| compound | symmetry | case | theory | remark | result | measured |
|---|---|---|---|---|---|---|
| CH4P2Te | P21212 | at 0.5 GPa | HSE12s | - | calculated band gap 0.9 eV | - |
| rhombohedral LaInS2 | R-3m | -1.5% biaxial strain in the (0001) plane | evGW0@r2SCAN | - | calculated minimum direct band gap 3.051 eV | - |
| cubic KHgF3 | Pm-3m | - | PBEsol | - | cell volume per atom 18 Å^3/atom | KHgF3 (Cmmm): volume = 17.15 Å³/atom (diffraction) |
| TaNi3 | Pmmn | +1% uniaxial strain along [100] | PBEsol | - | cell volume per atom 12 Å^3/atom | unstrained TaNi3 (Pmmn): volume = 12.34 Å³/atom (diffraction) |
| tetragonal ordered Ta0.75Nb0.25Mo | P4/mmm | - | r2SCAN | - | lattice constant a 4.553 angstrom; lattice constant c 6.437 angstrom; mass per unit volume 12.69 g/cm³; mean nearest-neighbour distance 2.787 angstrom | - |
| orthorhombic Rb3ReO4 | Imm2 | +2.4% uniaxial strain along [001], other dimensions held | MACE-MPA-0+D3(BJ) (machine-learned potential) | doubtful: it relaxed to a cell whose proportions differ from the given one's by over 8% | strain energy 1.500 meV per atom; uniaxial normal stress (compression negative) 0.865 GPa | - |
| tetragonal LiCa4TaNb2O12 | I4/mmm | - | MS1 | doubtful: it includes the strain energy of another functional's geometry | heat of formation -2.9 eV/atom | - |
| Mg2HfZrN4 | P2/m | -1% biaxial strain in the (001) plane | rev-vdW-DF2 | - | directional harmonic mean hole mass ⟨1/m_h*⟩⁻¹ 0.500 m_0 | - |
| tetragonal Mg2SnSe4 | I-42m | - | SG4 | - | average electron effective mass 0.22 m_0 | - |
| orthorhombic Co5Ni3 | Cmmm | +2.25% uniaxial strain along [100], other dimensions held | PBEsol+DMFT | - | largest local d moment surviving at long times in the paramagnet 1.094 μB; highest instantaneous on-site magnetic moment of the d electrons 1.704 μB; quasi-particle mass in units of the bare band mass 2.763 | - |
| tetragonal Cu3AgIn5 | I-4m2 | - | MS2 | - | cell volume per atom 20 Å^3/atom | - |
| tetragonal WCu8 | I4/mmm | - | PET-OMat-S (machine-learned potential) | without LO-TO splitting | highest-frequency Γ mode without LO–TO splitting 236 1/cm | - |
| UPt | Cmcm | +1.2% biaxial strain in the (001) plane | PBEsol | - | strain perpendicular to the (001) plane -1.755 % | - |
| cubic KRuO3 | Pm-3m | - | SevenNet-l3i5 (machine-learned potential) | - | heat of formation -1.1 eV/atom | - |
| WRhNi2 | P4/mmm | - | PBEsol | - | cell volume per atom 12 Å^3/atom | - |
| triclinic C10H12Br2CuN4O2 | P-1 | at 1 GPa | r2SCAN+D3(BJ)-ATM | - | calculated band gap 1.0 eV | - |
| rhombohedral Sr3Sb2O4Te2 | R-3m | - | HSE06+D3(BJ) | - | calculated band gap 1.6 eV | - |
| rhombohedral Sc4Pt2PdCu | R-3m | - | PET-OMat-S (machine-learned potential) | - | compression modulus 116 GPa | - |
| orthorhombic TaRh | Pmma | - | r2SCAN | - | θ_D^el 295.6 K | - |
| orthorhombic C2N2Te3 | Pnma | at 0.5 GPa | r2SCAN+rVV10 | doubtful | directional harmonic mean hole mass ⟨1/m_h*⟩⁻¹ 0.765 m_0 | - |
| orthorhombic K2CdSn | Cmcm | - | r2SCAN | - | lattice constant a 10.92 angstrom; b 8.587 angstrom; lattice constant c 6.448 angstrom; mass per unit volume 3.397 g/cm³; mean nearest-neighbour distance 3.256 angstrom | - |
| Ag2Cr2SnS6 | C2/c | - | PBEsol | - | heat of formation -0.4 eV/atom | - |
| monoclinic YScN2 | C2/m | -4.5% uniaxial strain along [010] | r2SCAN | - | strain energy 30.42 meV per atom; uniaxial normal stress (compression negative) -16.69 GPa | - |
| tetragonal Ta4RhAl | I422 | - | PBEsol | - | compression modulus 212 GPa | - |